Calculated properties

PET-OMat-S (machine-learned potential) run on Mo2 N3 W1 [P-6m2], +2% (11-20) biaxial strain finished: V/N = 10.4 Å³ per atom
non-SCC DFTB (tight binding) run on SiO2 (silica) [C2/c], -0.8% (010) biaxial strain finished: V/N = 13.6 Å³ per atom [measured: unstrained SiO2 (C2/c): volume 17.22 Å³/atom (diffraction)]
GGA-PBE run on YHF2 [P4/mmm] finished: V/N = 20.4 Å³ per atom
GGA-PBEsol run on NaMg14Ta [P-6m2] finished: V/N = 22.0 Å³ per atom